DFT results

With r2SCAN with independent particles and HSE06's gap, where absorption reaches 1 per μm, we obtain for orthorhombic Pb3B3O10N in Pnma (with r2SCAN cell and atomic positions) a calculated optical band gap of 4.64 eV. Calculations on monoclinic VLaI5O16 in P2_1/c with PBEsol yield a spin moment of vanadium of 0.64 Bohr magnetons. With HSE06+D3, we obtain for L12 Pt3Cr (remark: in its own antiferromagnetic order) a net spin moment of 0.00 μB/atom. Experiment gives Pt3Cr (Pm-3m) a saturation moment per atom of 0.545 μB (Cu3Au type, 0 K, ordered state). With HSE06+D3, we obtain for monoclinic WMgO4 (remark: the highest polar mode's) a zone-centre transverse optical phonon frequency of 909 cm^-1. With HSE06+D3, we obtain for monoclinic SnCaSiO5 in C2/c a calculated min. direct gap of 5.65 eV. Calculations on cubic spinel In2CdO4 with HSE06 yield an atomic volume of 13.8 A^3/atom. As measured, it has a volume of 13.75 Å³/atom (diffraction). Calculations on cubic SnBaO3 in Pm-3m with HSE06+D3 yield a stiffness matrix element C33 of 318 GPa, a stiffness matrix element C44 of 108 GPa and a stiffness matrix element C66 of 108 GPa. Calculations on monoclinic NbS2Cl2 in C2/m with rVV10 yield a lattice constant a of 6.304 angstrom, a lattice parameter b of 11.257 angstrom, a c of 6.629 angstrom and a lattice angle β of 110.91 deg. Experiment gives it a = 6.278, b = 11.091, c = 6.693 Å (crystal structure determination, on the paper's own axes).